Simulation summary

compound & symmetry & functional & incompressibility [GPa] & experimental value \\
\hline
triclinic C$_{24}$H$_{26}$N$_4$O$_6$S$_2$ & P$\bar{1}$ & r²SCAN+rVV10 & 14 & - \\
monoclinic V$_4$Al$_5$ intermetallic & C2/m & r²SCAN & 118 & - \\
cubic Mg$_3$Mo$_2$Al$_{18}$ intermetallic & Fd$\bar{3}$m & r²SCAN & 98 & - \\
tetragonal Ca$_3$YAg$_4$ intermetallic & P4/mmm & r²SCAN & 45 & - \\
Na2UTe2O10 & C2/m & r²SCAN & 55 & - \\
beta-GaSe & - & r²SCAN+rVV10 & 32 & GaSe (P-6m2): bulk modulus 34 GPa (give or take 2, by compression) \\
Mn7InN2 & P4/mmm & r²SCAN & 108 & - \\
monoclinic Sc$_2$Ni$_2$Ga$_3$ intermetallic & C2/m & r²SCAN & 118 & - \\
tetragonal Pr$_4$K$_5$Si$_4$O$_{16}$F & I$\bar{4}$ & r²SCAN & 98 & - \\
cubic ScMgPtZn intermetallic & F$\bar{4}$3m & r²SCAN & 106 & - \\
tetragonal Y$_2$GeS & I4$_1$/amd & r²SCAN & 79 & - \\
orthorhombic Sc$_6$CoZn$_5$ intermetallic & Cmmm & r²SCAN & 84 & - \\